DFT results

According to DFT-r2SCAN, Ba₂ZnF₆ (P-3m1) has a computed band gap of 6.73 eV.

At the DFT-r2SCAN level, B₇P₂As₃Sb₂ (R3m) shows a computed band gap of 0.53 eV.

At the DFT-HSE06 level, 3R-AgGaO₂ (+1.5% uniaxial strain along [1-100]) shows a computed band gap of 2.04 eV. Experiment gives unstrained AgGaO2 (R-3m) an optical gap of 2.38 eV (optical onset).

According to DD-RSH-CAM, NaLiZrSe3 (C2/m) (+1.6% biaxial strain in the (001) plane) has a computed band gap of 2.38 eV.